Calculated properties

At the MACE-MPA-0 (machine-learned potential) level, V3Mo2Rh (space group P4/mmm) shows a volume of 14.4 Å³ per atom.

According to HSE06, Mg2Pb2S5Sn (space group R3m, no. 160) has a volume of 22.5 Å³ per atom.

According to SOGGA, PbGeSi3 (space group Imm2) has a volume of 23.5 Å³ per atom.

At the PBEsol level, CuTe8V4 (space group F-43m, no. 216) shows a volume of 23.8 Å³ per atom.

At the PBEsol level, CuCNS (space group Cmc21) shows a volume of 16.5 Å³ per atom. In experiments on CuCNS (Pbca), the volume is 16.53 Å³/atom (diffraction).

At the HSE06 level, Cd3Se3TeZn (space group Cm, no. 8) shows a volume of 29.0 Å³ per atom.

At the rev-vdW-DF2 level, BrNpO (space group P4/nmm, no. 129) shows a volume of 19.4 Å³ per atom.

According to PET-OMAD-S (machine-learned potential), Ag2S (space group P212121) has a volume of 17.4 Å³ per atom. When Ag2S (P21/c) is measured, the volume is 17.97 Å³/atom (diffraction).

At the r²SCAN+D3(BJ) level, Hf5Zn (space group P4/mmm, no. 123) shows a volume of 20.7 Å³ per atom.

According to PET-OMAD-S (machine-learned potential), AlBTa (space group Cmcm, no. 63) has a volume of 12.3 Å³ per atom.

According to SG4, Li2SrAsH (space group Cmcm) has a volume of 16.7 Å³ per atom.

According to r2SCAN, AgHgPS4 (space group I-4) has a volume of 24.5 Å³ per atom.